C₁₈H₁₄O₂S₂ (P1̄) (1 GPa) was studied in r²SCAN+D3(BJ)-ATM, where its volume equals 9.6 Å³ per atom. When C18H14O2S2 (P-1) at ambient pressure is measured, the volume is 10.94 Å³/atom (293 K, diffraction).
Within r2SCAN meta-GGA, ZrTe (P6̄m2) is found to have a volume of 24.3 Å³ per atom. When it is measured, the volume is 23.63 Å³/atom (diffraction).
ordered Hf₀.₅Ti₀.₅As₀.₅Sb₀.₅ (P3m1) (P3m1 site ordering, fraction of unlike pairs = 25%) was studied in r2SCAN meta-GGA, where its volume equals 20.7 Å³ per atom.
CuYO₃ (R3̄c) ((0001) biaxial strain, ε = +1.6%) was studied in SevenNet-l3i5 (machine-learned potential), where its volume equals 11.1 Å³ per atom.